Simulation summary

## NiO (#129)
r²SCAN+rVV10 results
density of states within about 0.2 eV of the Fermi level: 0.615 states/eV per atom

## TaNbCN (#6), uniaxial strain ∥ [100]: -3%
DFT-LDA results
density of states within about 0.2 eV of the Fermi level: 0.618 states/eV per atom

## β-SrSi2 (I41/amd)
DFT (PBE) results
density of states within about 0.2 eV of the Fermi level: 0.308 states/eV per atom

## Zr2Ag (I4/mmm)
DFT (r2SCAN) results
density of states within about 0.2 eV of the Fermi level: 0.540 states/eV per atom
mean Fermi velocity: 4.345 10⁵ m/s

## TiSnSe4, freestanding sheet, ε_biax = +0.75% in plane
DFT (PBE) results
density of states within about 0.2 eV of the Fermi level: 0.205 states/eV per atom

## Hf2TaC3 (#139)
DFT (PBEsol) results
density of states within about 0.2 eV of the Fermi level: 0.219 states/eV per atom

## Hf2ZrTaSi4 (#25)
DFT (r2SCAN) results
density of states within about 0.2 eV of the Fermi level: 0.403 states/eV per atom

## Ag
WC+SOC results
remark: doubtful
density of states within about 0.2 eV of the Fermi level: 0.270 states/eV per atom

## RbCuAlN2 (#115), +1.5% biaxial (001) strain at constant perpendicular cell length
PW91 results
density of states within about 0.2 eV of the Fermi level: 0.595 states/eV per atom

## Ni6MgAlC2 (#123), biaxial ε∥ = +3%, (001) plane
DFT (PBEsol) results
density of states within about 0.2 eV of the Fermi level: 0.569 states/eV per atom

## CoPd (#187)
DFT (PBEsol) results
density of states within about 0.2 eV of the Fermi level: 1.027 states/eV per atom
mean Fermi velocity: 3.325 10⁵ m/s
spin polarisation near the Fermi level: -73.88 %
largest spin moment on one atom: 1.922 μB
measured: Co0.5Pd0.5 (alloy, Fm-3m): ordered moment = 1.97 μB (for Co, magnetic diffuse neutron scattering)

## MnZnO2 (#26), biaxial ε∥ = -1%, (001) plane
DFT (PBE) results
remark: doubtful
density of states within about 0.2 eV of the Fermi level: 0.064 states/eV per atom
spin polarisation near the Fermi level: 75.00 %

## Fe2CoNi (P4/mmm), -1% biaxial strain in the (001) plane
DFT (PBEsol) results
density of states within about 0.2 eV of the Fermi level: 1.242 states/eV per atom
spin polarisation near the Fermi level: -73.88 %
largest spin moment on one atom: 2.800 μB

## ordered In0.5Al0.5Bi (#47)
PBEsol+D3 results
density of states within about 0.2 eV of the Fermi level: 0.444 states/eV per atom
mean Fermi velocity: 9.712 10⁵ m/s

## TiMoS4 (#187), with the lattice vectors of WMoS4
optB88-vdW results
remark: doubtful
density of states within about 0.2 eV of the Fermi level: 0.142 states/eV per atom

## Lu3Sc5Se (#189), with the lattice vectors of Lu3Sc5Te
r²SCAN+SOC results
density of states within about 0.2 eV of the Fermi level: 1.097 states/eV per atom

## TaVSe5 (#107), at a pressure of 4.5 GPa
DFT (PBEsol) results
density of states within about 0.2 eV of the Fermi level: 0.610 states/eV per atom

## FeB-type TiB, +1% biaxial (001) strain at constant perpendicular cell length
PBE+rVV10L results
density of states within about 0.2 eV of the Fermi level: 0.496 states/eV per atom

## In2ZnGe (#63), with the lattice vectors of Na2ZnGe
DFT (PBE) results
remark: doubtful
density of states within about 0.2 eV of the Fermi level: 0.446 states/eV per atom

## CrTe2, freestanding sheet, uniaxial ΔL/L0 = +4% along the in-plane direction orthogonal to a shortest lattice vector
DFT (PBEsol) results
density of states within about 0.2 eV of the Fermi level: 0.661 states/eV per atom
spin polarisation near the Fermi level: 69.26 %
largest spin moment on one atom: 2.638 μB
uniaxial stress, positive in tension: 1.272 N/m

## kappa-Fe3AlC (Pm-3m)
WC results
density of states within about 0.2 eV of the Fermi level: 0.950 states/eV per atom
spin polarisation near the Fermi level: -61.41 %
largest spin moment on one atom: 1.093 μB

## Sr2TiMoO6 (#87), biaxial ε∥ = +2%, (110) plane
DFT (r2SCAN) results
density of states within about 0.2 eV of the Fermi level: 0.292 states/eV per atom
spin polarisation near the Fermi level: 74.65 %
largest spin moment on one atom: 0.898 μB

## Pb3SiGe4 (#156), uniaxial strain ∥ [1-100]: +0.75%
DFT (PBEsol) results
density of states within about 0.2 eV of the Fermi level: 0.155 states/eV per atom
energy relative to the unstrained cell: 0.321 meV/atom
uniaxial stress, positive in tension: 0.478 GPa

## Mg2Co3Pd3C2 (P-4m2)
LAK results
remark: doubtful: a missing or small moment may come from starting with too little spin, or none
density of states within about 0.2 eV of the Fermi level: 0.538 states/eV per atom

## LuCu2Tl (#225)
revPBE results
density of states within about 0.2 eV of the Fermi level: 0.304 states/eV per atom
mean Fermi velocity: 7.958 10⁵ m/s

## TaOsMgZn (#99), at a pressure of 8 GPa
WC results
density of states within about 0.2 eV of the Fermi level: 0.483 states/eV per atom
mean Fermi velocity: 4.342 10⁵ m/s

## α-Ti (#194), uniaxial strain ∥ [11-20]: +4.5%
DFT (PBE) results
density of states within about 0.2 eV of the Fermi level: 1.161 states/eV per atom
mean Fermi velocity: 2.667 10⁵ m/s

## LiLaZn4Ge4 (#99), with the lattice vectors of LiLaAu4Ge4
DFT (r2SCAN) results
density of states within about 0.2 eV of the Fermi level: 0.187 states/eV per atom

## PbNbO3 (Pm-3m)
r²SCAN+rVV10 results
density of states within about 0.2 eV of the Fermi level: 0.393 states/eV per atom

## HfB2 (#191), with the lattice vectors of AlB2
WC results
density of states within about 0.2 eV of the Fermi level: 0.089 states/eV per atom

## NbWS2Se2 (P3m1), -0.8% biaxial strain in the (0001) plane
DFT-LDA results
density of states within about 0.2 eV of the Fermi level: 0.454 states/eV per atom
energy relative to the unstrained cell: 2.120 meV/atom
mean in-plane stress, positive in tension: -2.047 GPa

## InGaNSb (P3m1), at 1.5 GPa
DFT (PBEsol) results
density of states within about 0.2 eV of the Fermi level: 0.205 states/eV per atom
mean Fermi velocity: 3.986 10⁵ m/s